Simulation summary

CN2Zr3 (P-3m1, #164) by PET-MAD-S 1.6 (machine-learned potential) → formation energy per atom -1.72 eV atom⁻¹
SSb6Te8 (P-1, #2), Te_i^× center, 30-atom cell, from the pure elements by LDA (remark: doubtful: it includes the strain energy of another functional's geometry) → defect formation enthalpy ΔH_f 1.87 eV
AlNbO6Pb2 (Pm, #6), V_Pb^× center, 30-atom cell, from the pure elements by LAK (remark: doubtful: it includes the strain energy of another functional's geometry) → defect formation enthalpy ΔH_f 4.42 eV
stishovite (silicon(IV) oxide), (001) face, 5.4 Å film by BKS (force field) → γ_surf 2.86 J m⁻²; vs expt.: SiO2 (amorphous): mean surface energy = 0.259 J/m² (296 K, surface enthalpy, dried precipitated silica gel, heat of solution calorimetry)
Al3InO8Zn2 (Cm, #8) by PBEsol+D3(BJ) (remark: doubtful: it includes the strain energy of another functional's geometry) → formation energy per atom -2.32 eV atom⁻¹
BaBiO2Br (I4mm), (100) surface, 6.1 Å film by PBE (remark: doubtful: it includes the strain energy of another functional's geometry) → γ_surf 0.67 J m⁻²
HfSnW2O10 (Pm) by rSCAN (remark: doubtful) → conduction-band effective mass 1.02 m_0
HfN4Zr3(100) surface (Imm2, #44), 6.3 Å film by r2SCAN → density of states N(E) averaged over approximately E_F ± 0.2 eV 0.513 states/eV per atom
MnTe2Zn (P312, #149) by SevenNet-l3i5 (machine-learned potential) (remark: not the ground state) → C44 7.35 GPa, ω_max(Γ) of the simulation cell 159.8 cm^-1
Al4GaSb5(100) surface (Imm2, #44), 6.5 Å film by r2SCAN → CBM depth below vacuum 4.81 eV
MoVS2Se2 (P3m1), neutral H interstitial, 24-atom cell, from the pure elements by optB86b-vdW (remark: doubtful: it includes the strain energy of another functional's geometry) → defect formation enthalpy ΔH_f -0.05 eV
Ge2MoSi4W2 (Fmm2, #42) by r2SCAN → volume 14.0 Å^3/atom
CaTlScN2 (R3m), (11-20) surface, 5.1 Å film by PBE → CBM depth below vacuum 2.52 eV
AgTeTl (Pnma, #62) by HSE06@PBE → calculated band gap 1.13 eV
Al3NiPd(11-20) surface (P3m1, #156), 8.1 Å film by revPBE (remark: doubtful: it includes the strain energy of another functional's geometry) → γ_surf 1.35 J m⁻²
AlCu2GaO4 (Pnnm, #58) by MACE-MPA-0+D3(BJ) (machine-learned potential) → volume 10.6 Å^3/atom
TaSi4C5 (P3m1), neutral Si-on-Ta antisite, 40-atom cell, from the pure elements by PBEsol → defect formation enthalpy ΔH_f -0.52 eV
MoNbSe4 (P-6m2, #187), V_Se^× center (next to 3 Mo), 24-atom cell by GFN1-xTB (tight binding) (remark: doubtful: it relaxed to a cell whose proportions differ from the given one's by over 8%) → density of states N(E) averaged over approximately E_F ± 0.4 eV 0.649 states/eV per atom
Mo2S4Te2W, sheet by PBEsol → nearest-neighbor distance averaged over all atoms 2.454 Å, thickness d from the bottommost to the topmost atom 3.931 Å, cell parameter a 3.259 Å, unit-cell parameter b 16.72 Å, average distance from Te to its 3 nearest neighbors 2.704 Å
HfO16Si4TiZr2 (C2, #5) by MACE-MPA-0 (machine-learned potential) → formation energy per atom -3.13 eV atom⁻¹
As2In3P(100) surface (I-4m2, #119), 8.5 Å film by rev-vdW-DF2 → calculated direct gap E_g,dir 0.865 eV; vs expt.: bulk As2In3P (alloy, F-43m): band gap = 0.7 eV (0 K, transmission edge and photoluminescence)
HfO9PbSi3 (P-6c2, #188) by r2SCAN → formation energy per atom -3.02 eV atom⁻¹
Bi2S3Sb2Se2Te (Pm, #6) by LDA → conduction-band effective mass 0.15 m_0
barium boride (BaB6) (Pm-3m, #221), Cs_Ba center, 1 in 4 by r2SCAN (remark: doubtful) → net spin magnetization integrated over the cell 0.337 Bohr magnetons, maximum spin magnetic moment on a single atom 0.009 Bohr magnetons